DFT results

As₄Ga₂Sr₃ (C2/c)
functional: HSE06
volume: 27.1 Å³/atom

copper(II) sulfide (Pmmn)
functional: rVV10
volume: 17.8 Å³/atom
lab value: CuS (P63/mmc): volume 16.96 Å³/atom (295 K, diffraction)

B19 IrW (Pmma), -0.75% (010) biaxial strain
functional: HSE06
volume: 14.6 Å³/atom
lab value: unstrained IrW (Pmma): volume 14.78 Å³/atom (diffraction)

Al₃GaInSb₅ (Imm2)
functional: PET-OMAD-S (machine-learned potential)
volume: 30.0 Å³/atom

alpha-titanium (P6₃/mmc)
functional: spline MEAM (force field)
volume: 17.4 Å³/atom
lab value: volume 17.66 Å³/atom (diffraction)

Na2K3Br5 (C2/m)
functional: r2SCAN
volume: 32.1 Å³/atom

SnSi3 (Cm)
functional: GFN1-xTB (tight binding)
volume: 24.1 Å³/atom

Pb7SnSe8 (Fm-3m)
functional: BEEF-vdW
volume: 30.7 Å³/atom

AgCuHgSiTe₄ (I4̄)
functional: HSE06
volume: 29.9 Å³/atom

AlGa₃N₄ (P4̄3m), -0.8% uniaxial strain parallel to [001]
functional: MACE-MPA-0 (machine-learned potential)
volume: 11.4 Å³/atom

OPo₂Rb₆ (P3̄m1)
functional: r2SCAN
volume: 39.2 Å³/atom

8H-zinc sulfide, pressurized to 6 GPa
functional: LDA
volume: 17.5 Å³/atom
lab value: ZnS (8-layer polytype, P63mc) at ambient pressure: volume 19.71 Å³/atom (diffraction)

As₂Li₄Zn (R3̄m)
functional: PET-MAD-S 1.6 (machine-learned potential)
volume: 19.6 Å³/atom

tellurium trioxide (P6₃22)
functional: PET-OMat-S (machine-learned potential)
volume: 11.5 Å³/atom
lab value: TeO3 (R-3c): volume 11.35 Å³/atom (diffraction)

Al₄PdSi (P4/mmm)
functional: HSE06
volume: 17.4 Å³/atom

W2IrRh (Cmmm)
functional: BLYP
volume: 15.7 Å³/atom